{"compound": "NaCl-type LiBr", "method": "GGA-PBE", "bulk modulus B [GPa]": 26, "lab value": "bulk modulus = 23.5 GPa (ultrasonic)"}
{"compound": "C15 YAl2", "method": "PBE+D3", "bulk modulus B [GPa]": 86, "lab value": "bulk modulus = 80 GPa"}
{"compound": "berndtite (SnS2)", "space_group": "P-3m1", "method": "PBE0", "bulk modulus B [GPa]": 18, "lab value": "bulk modulus = 27.9 GPa"}
{"compound": "K2Mg(CO3)2", "space_group": "R-3m", "method": "optB88-vdW, Reuss's bound, as under hydrostatic pressure", "bulk modulus B [GPa]": 56, "lab value": "bulk modulus = 57 GPa (single crystal, synchrotron single-crystal XRD in a diamond-anvil cell)"}
{"compound": "α-CsCl", "method": "vdW-DF3-opt2", "bulk modulus B [GPa]": 20, "lab value": "bulk modulus = 17.12 GPa (CsCl structure, Murnaghan fit to 45 kbar, piston displacement compression)"}
{"compound": "rocksalt SmTe", "system": "4f electrons in the valence", "method": "LDA+U", "bulk modulus B [GPa]": 40, "lab value": "bulk modulus = 40 GPa (cubic)"}
{"compound": "chalcopyrite CuGaSe2", "space_group": "I-42d", "method": "GGA-PBEsol", "bulk modulus B [GPa]": 71, "lab value": "bulk modulus = 71 GPa (chalcopyrite)"}
{"compound": "Ti2SnC MAX phase", "space_group": "P6_3/mmc", "method": "OFR2", "bulk modulus B [GPa]": 148, "lab value": "bulk modulus = 152 GPa (MAX phase)"}
{"compound": "BaV2O6·H2O", "space_group": "P2_12_12_1", "method": "optB86b-vdW, Reuss's bound, as under hydrostatic pressure", "bulk modulus B [GPa]": 32}
{"compound": "bertrandite (Be4Si2O7(OH)2)", "system": "on the r2SCAN structure", "method": "RPA", "remark": "Reuss's bound; only a stand-in for this quantity", "bulk modulus B [GPa]": 80, "lab value": "bulk modulus = 70 GPa (bertrandite, single crystal, isothermal, static compression)"}
{"compound": "Zr2InC MAX phase", "space_group": "P6_3/mmc", "method": "HSEsol", "bulk modulus B [GPa]": 136, "lab value": "bulk modulus = 127 GPa (211 MAX phase, hexagonal, powder, high-pressure XRD in DAC)"}
{"compound": "NaCl-type RbBr", "method": "vdW-DF3-opt2", "bulk modulus B [GPa]": 15, "lab value": "bulk modulus = 16 GPa (4.2 K)"}
{"compound": "NaCl-type YbP", "method": "revPBE", "bulk modulus B [GPa]": 62, "lab value": "bulk modulus = 104 GPa (295 K, synchrotron powder X-ray diffraction under pressure)"}
{"compound": "C15 CaAl2", "system": "on the r2SCAN structure", "method": "RPA", "bulk modulus B [GPa]": 60, "lab value": "bulk modulus = 47 GPa"}
{"compound": "fcc Rh", "method": "OFR2", "bulk modulus B [GPa]": 292, "lab value": "bulk modulus = 267 GPa (polycrystal, 298 K)"}
{"compound": "rock-salt ZrN", "space_group": "Fm-3m", "method": "r²SCAN0", "bulk modulus B [GPa]": 282, "lab value": "bulk modulus = 249 GPa (cubic rocksalt)"}
{"compound": "Ni2Si", "space_group": "Pnma", "method": "HSEsol, Reuss's bound, as under hydrostatic pressure", "bulk modulus B [GPa]": 201, "lab value": "bulk modulus = 147 GPa (Pbnm, third-order Birch-Murnaghan fit to 75 GPa, X-ray diffraction)"}
{"compound": "CaCu5-type LaNi5", "space_group": "P6/mmm", "method": "r²SCAN+rVV10", "bulk modulus B [GPa]": 152, "lab value": "bulk modulus = 137.4 GPa (ultrasound)"}
{"compound": "chalcopyrite ZnGeP2", "method": "PBE+D3, under hydrostatic pressure", "bulk modulus B [GPa]": 82, "lab value": "bulk modulus = 79 GPa (energy-dispersive x-ray diffraction in a diamond anvil cell)"}
{"compound": "spinel Sn3N4", "space_group": "Fd-3m", "method": "AM05", "bulk modulus B [GPa]": 176, "lab value": "bulk modulus = 149 GPa (γ, spinel, equation of state)"}
{"compound": "Re2C", "space_group": "P6_3/mmc", "method": "PET-MAD, Reuss's bound at 300 K, on a structure that the potential relaxed and DFT didn't", "bulk modulus B [GPa]": 360, "lab value": "bulk modulus = 375 GPa (single crystal, single-crystal XRD under compression)"}
{"compound": "tetragonal rutile SnO2", "method": "r²SCAN+D3", "bulk modulus B [GPa]": 212, "lab value": "bulk modulus = 211.73 GPa (rutile, 298 K, isothermal, Hill average from single-crystal constants, ultrasonic pulse)"}
{"compound": "rocksalt SnTe", "method": "r²SCAN+rVV10", "bulk modulus B [GPa]": 47, "lab value": "bulk modulus = 43.3 GPa (cubic, single crystal, 250 K, from single-crystal elastic constants)"}
{"compound": "Ti2GaN MAX phase", "method": "optB86b-vdW", "bulk modulus B [GPa]": 166, "lab value": "bulk modulus = 189 GPa (hexagonal, fit to compression data up to about 50 GPa)"}